Calculated properties

According to DFT-PBEsol, 3C-silicon carbide (F-43m) (remark: without LO-TO splitting) has an ω_max(Γ) of 786 cm-1. Experiment gives SiC (F-43m) a highest zone-centre phonon of 797.5 cm⁻¹ (3C (zinc blende), 292 K, FTIR reflectance).

According to DFT-PBEsol, Co2Ni3Ag (P4/mmm) (+1.5% biaxial strain in the (001) plane) has a density of states within about 0.2 eV of the Fermi energy of 1.096 states/eV per atom, a spin polarization near the Fermi level of -72.63 %, a highest spin moment of any atom of 1.766 μ_B, a strain energy of 3.512 meV per atom and an average in-plane normal stress (+ tensile, − compressive) of 3.049 GPa.

At the DFT-r2SCAN level, Hg4S3Se (Cm) shows a cell volume per atom of 26.9 Å³ per atom.

According to rVV10, rhombohedral MoS6V2 (R-3) (+1.6% uniaxial strain along [11-20]) (remark: without LO-TO splitting) has an ω_max(Γ) of 408 cm-1.